DFT (r2SCAN) predicts that NiLa3 (space group Pnma) (remark: the magnetic order is undecided) has a net spin moment of 0.1 μ_B/atom.
DFT (r2SCAN) gives the (110) surface of Sr12PbBi5PtSc5O36 (space group P1) (remark: may be polar) a γ_surf of 1.2 J m-2.
r²SCAN+rVV10 predicts that TiAl3Rb3O8 (space group Pnma) has a modulus of elasticity in shear of 34 GPa and an elastic modulus (E) of 85 GPa.
DFT (r2SCAN) predicts that a dilute Cu dopant in Hf2ScN2 (space group Immm) has a Cu solution enthalpy of 2.13 eV, an E_sol(Cu) at the solubility limit of 2.66 eV, a Cu impurity relaxation volume Ω_rel of 11.7 Å^3 and a heat of solution at saturation minus that from the element of 0.54 eV.
HSEsol gives BeSi4O9 (space group C2) a calculated energy gap of 7.4 eV.
r²SCAN+rVV10 gives lithium aluminum telluride (space group R3) an average volume per atom of 35 Å^3/atom.
DD-r²SCANH with spin-orbit coupling predicts that CdPbS2 (space group R-3m) has a bandgap difference (lowest direct − fundamental, DD-r2SCANH) of 0.23 eV.
DFT (r2SCAN) predicts that Ta2Si3As (space group P3_112) has a bulk modulus of 180 GPa.
DFT (r2SCAN) gives the (201) face of In2Cu9Ca (space group P4/mbm) a γ_surf of 1.4 J m-2.
DFT (r2SCAN) predicts that ZnHg4Hf2 (space group P4/mmm) has a net spin moment of 0.0 μ_B/atom.
DFT (r2SCAN) gives Ru3W (space group P6_3/mmc) an average volume per atom of 14 Å^3/atom.
DFT (r2SCAN) gives Al9Co2La (space group I4_1/amd) a minimum site-exchange energy of two unlike atoms of 0.87 eV.
DFT (r2SCAN) gives the (10-10) face of GaHf5Ge3 (space group P6_3/mcm) a γ_surf of 1.7 J m-2.
DFT (r2SCAN) predicts that Al3OsTa2 (space group P6_3/mmc) has a net spin moment of 0.0 μ_B/atom.
DFT (r2SCAN) gives NaHf6TaC6Bi2 (space group P-3m1) a net spin moment of 0.0 μ_B/atom.
hybrid DFT (HSE06) gives ZnCd2Se3 (space group Cmc2_1) a calculated lowest direct bandgap of 1.75 eV, a calculated band gap with SOC of 1.62 eV, a ρ of 5.42 g/cm3 and a signed distance to the hull of all other phases (positive above) of 4 meV per atom. Experiment gives ZnCd2Se3 (alloy, P63mc) a band gap of 1.99 eV (295 K, photoluminescence).
r²SCAN+rVV10 predicts that W2PbSrO8 (space group I-4) has a ρ of 7.49 g/cm3, a signed distance to the hull of all other phases (positive above) of 0 meV per atom and an atomization energy per atom of 6.24 eV atom⁻¹.
DFT (r2SCAN) gives SrB2C2 (space group P4/mbm) an enthalpy of formation of -0.4 eV atom⁻¹.
DFT (r2SCAN) gives CsLi2I3 (space group Cmcm) a bulk modulus of 13 GPa.
DFT (r2SCAN) predicts that HfMgS3 (space group C2/m) has a ρ of 4.65 g/cm3 and an atomization energy per atom of 5.12 eV atom⁻¹.
DFT (r2SCAN) predicts that Hf2MgN2 (space group R-3m) has a calculated energy gap of 0.0 eV.
DFT (r2SCAN) gives Ti3Si2N6 (space group R-3m) a modulus of elasticity in shear of 90 GPa and an elastic modulus (E) of 215 GPa.
hybrid DFT (HSE06) gives Pt3Ta2Se4S4 (space group Pbam) a calculated lowest direct bandgap of 1.21 eV.
DFT (r2SCAN) gives Ga6Zn4O12S (space group I-43m) an average volume per atom of 14 Å^3/atom.
DFT (r2SCAN) predicts that hydrogen at an interstitial site (H_i) in ZrMg2 (space group P-3m1) (remark: in a cell of 18 atoms) has a binding energy of an extra hydrogen atom to the host lattice of 0.66 eV and a lattice volume expansion due to a single hydrogen interstitial of 3.2 Å^3.
DFT (r2SCAN) gives a neutral missing nickel atom (VNi) in Pd2NiTi (space group P6_3/mmc) (under nickel-rich conditions) a formation energy E_f of 1.8 eV.
DFT (r2SCAN) gives a neutral missing oxygen atom (VO) in lithium molybdate (space group R-3) a net moment change per monovacancy (ΔM_vac) of 0.00 Bohr magnetons.
r²SCANh predicts that Cu12Zn6GeSi5Te12S12 (space group C2) has a net spin moment of 0.0 μ_B/atom.
DFT (r2SCAN) predicts that GaCsSe2 (space group I-42d) has a ρ of 4.61 g/cm3 and an atomization energy per atom of 3.24 eV atom⁻¹.
DFT (r2SCAN) predicts that CoNi3Te8 (space group R-3m) has a bulk modulus of 40 GPa.
the study of a defect (r²SCAN, against HSE06's band edges) gives hydrogen at an interstitial site (H_i) in SnCa2SrTe4 (space group Fmm2) an E_form (mid-gap Fermi level, growth conditions favoring the defect) of 1.82 eV.
hybrid DFT (HSE06) predicts that 4H-indium nitride has a calculated energy gap of 0.6 eV. As measured, InN (phase not stated) has a band gap of 0.7 eV (298 K, low doping, approximate).